CdPb3S2Se2 (Pmm2) / HSE06 / computed smallest direct gap 0.668 eV
Si7Ge (I-42m) / HSE06 / computed smallest direct gap 1.260 eV
YSc2InN4 (Pmm2), (010) biaxial strain, ε∥ = +2%, ε⊥ = 0 / HSE06 / computed smallest direct gap 1.768 eV
In3AlN3As (Cm) / HSE06 / computed smallest direct gap 0.725 eV
Rb3AuCl2 (Immm) / PBEsol / computed smallest direct gap 3.306 eV
Mg4Se3Te (Cm), -0.5% uniaxial strain along [010] / LDA / computed smallest direct gap 1.980 eV
SiSn (I212121) / LDA / computed smallest direct gap 0.222 eV
MgBeZn2Te4 (R3m) / LDA+U / computed smallest direct gap 1.940 eV
SrHN (I4mm) / PBEsol / computed smallest direct gap 1.834 eV
Li4Sr3SnPbN6 (Cm), in the Li4Sr3SnGeN6 lattice / HSE06 / computed smallest direct gap 2.335 eV
chalcopyrite silver gallium sulfide / HSE06 / computed smallest direct gap 2.271 eV; vs observed: band gap 2.6 eV
Pb5HgS6 (P-3m1) / MGGAC / computed smallest direct gap 0.896 eV
Ag2CuSbTe4 (I-42m) / HISS (remark: doubtful) / computed smallest direct gap 0.337 eV
alpha-tin selenide (Pnma), +0.8% [100] uniaxial strain / evGW@r2SCAN / computed smallest direct gap 1.397 eV; vs observed: unstrained SnSe (orthorhombic (GeS-type, Pnma)): smallest direct gap 1.07 eV (single crystal, 20 K, photoreflectance)
ZnAlSbS (R3m) / CAM-B3LYP / computed smallest direct gap 3.129 eV
Ba3Ca2Bi2O2 (P-4m2) / HSE12s / computed smallest direct gap 0.837 eV / mh* (harmonic average over directions) 0.204 mₑ
silica (SiO2) (P6322), applied [11-20]–[1-100] shear of +1.12% / GW (G0W0@HSE06) / computed smallest direct gap 9.292 eV; vs observed: unstrained SiO2 (P42/mnm): optical gap 8.75 eV (single crystal, 290 K, optical absorption threshold)
Hf2P2Se (P-3m1) / HSEsol / computed smallest direct gap 0.911 eV
Al7PAs6 (R3m) / PBEsol / computed smallest direct gap 1.952 eV
Ba2LaTaO6 (R-3) / HSE06 / computed smallest direct gap 5.276 eV
SnFCl (P4/nmm) / DD-PBE0 / computed smallest direct gap 4.099 eV
InAl3SbAs3 (P3m1), (10-10) biaxial strain, ε∥ = +3%, ε⊥ = 0 / r2SCAN+SOC / computed smallest direct gap 0.372 eV
InAl3Sb4 (Cm) / PBEsol / computed smallest direct gap 0.930 eV
LiHfRhPb (F-43m) / DD-r2SCANH / computed smallest direct gap 1.962 eV